Simulation summary

formula & space group & method & volume [Å³ per atom] & measured \\
\hline
orthorhombic dinickel germanide & - & PET-OMat-S (machine-learned potential) & 11.9 & - \\
LiNaCl$_{2}$ & P4/mmm, No. 123 & r²SCAN & 19.6 & - \\
ScYN$_{2}$ & P4/mmm, No. 123 & GGA-PBE & 13.2 & - \\
Cd2As3P & C2 & DFT-LDA & 23.3 & - \\
Hf3Ru3BiAs2 & P3 & DFT-LDA & 16.8 & - \\
GeHf2SnO8 & P-4m2 & MACE-MPA-0 (machine-learned potential) & 27.7 & - \\
alpha-quartz silicon(IV) oxide & P3$_{2}$21, No. 154 & GGA-PBEsol & 12.9 & volume = 12.55 Å³/atom (diffraction) \\
sinoite (disilicon dinitride oxide) & - & MACE-MPA-0 (machine-learned potential) & 12.2 & volume = 11.70 Å³/atom (diffraction) \\